AgHg2AsO4 (Pbam): calculated and measured properties

Volume. Calculations give 16.62 Å³/atom with r²SCAN. Measurements give 16.38 Å³/atom (diffraction).